Calculated properties

Experiment gives NdAlO3 (R-3c) a volume of 10.69 Å³/atom (diffraction). We ran DFT-r2SCAN on neodymium aluminate perovskite in R-3c (remark: doubtful: the cell isn't fully relaxed) and found that its mean atomic volume is 10.5 Å³/atom.

When rhombohedral MgSiN2 (magnesium silicon nitride) in R-3m is calculated with DFT-PBE, the mean atomic volume is 8.7 Å³/atom.